{"compound": "Sn2Mn2SrBaSb2", "space_group": "Amm2, orthorhombic", "method": "DFT-r2SCAN", "V/N [A^3/atom]": 29.5}
{"compound": "InAl4NPAs3", "space_group": "Cm, monoclinic", "method": "LC-ωPBE", "calculated E_g (direct) [eV]": 6.220}
{"compound": "SiH3I", "space_group": "Pmn21, orthorhombic", "system": "in the SiH3Br lattice", "method": "DFT (LDA)", "remark": "without LO-TO splitting", "top zone-centre optical mode [cm-1]": 2147}
{"compound": "Ga3CuSc2", "space_group": "P3m1, trigonal", "method": "DFT-r2SCAN", "lattice parameter a [angstrom]": 4.216, "unit-cell edge length c [angstrom]": 6.697, "density [g/cm^3]": 5.841, "⟨d_NN⟩ [angstrom]": 2.597}
{"compound": "Ti2Te", "space_group": "P63/mmc, hexagonal", "method": "r2SCAN+SOC", "average DOS within approximately ±0.2 eV of the Fermi level [states/eV per atom]": 0.716}
{"compound": "RhYC2", "space_group": "Amm2, orthorhombic", "method": "DFT-r2SCAN", "formation enthalpy [eV per atom]": -0.50}
{"compound": "PtB", "space_group": "Pnma", "method": "TM", "V/N [A^3/atom]": 11.2, "observed": "PtB (P63/mmc): volume 9.91 Å³/atom (diffraction)"}
{"compound": "B6C", "space_group": "R-3m, rhombohedral", "method": "HISS", "remark": "doubtful", "calculated E_g (direct) [eV]": 0.563}
{"compound": "AlGaPdLa", "space_group": "R3m, rhombohedral", "method": "DFT-r2SCAN", "bulk resistivity at room temperature [μΩ·cm]": 32.6}
{"compound": "CdMgSe2", "space_group": "P-4m2, tetragonal", "method": "DFT-PBEsol", "V/N [A^3/atom]": 27.2}
{"compound": "Hg6Se4TeS", "space_group": "Cm, monoclinic", "method": "DFT-PBEsol", "aggregate shear-wave velocity V_S [km s⁻¹]": 1.329, "Θ_D (elastic) [K]": 145.0}
{"compound": "SnZn2O4", "space_group": "Imma, orthorhombic", "method": "DFT-HSE06", "calculated E_g (direct) [eV]": 1.788}
{"compound": "TaAu3", "space_group": "P4/mmm", "method": "PET-OMat-S (machine-learned potential)", "formation enthalpy [eV per atom]": -0.10}
{"compound": "Al3P2As", "space_group": "P-4m2, tetragonal", "system": "under 3 GPa", "method": "PET-OMat-S+D3(BJ) (machine-learned potential)", "V/N [A^3/atom]": 20.4}
{"compound": "Ga4In2PAs5", "space_group": "Pmm2, orthorhombic", "system": "uniaxially strained by -3.6% along [001]", "method": "DFT-r2SCAN", "E_strain [meV atom⁻¹]": 7.182, "stress along the uniaxial loading direction (positive for tension) [GPa]": -2.541}
{"compound": "Ru3TiC", "space_group": "Pm-3m, cubic", "method": "DFT-PBEsol", "incompressibility [GPa]": 294}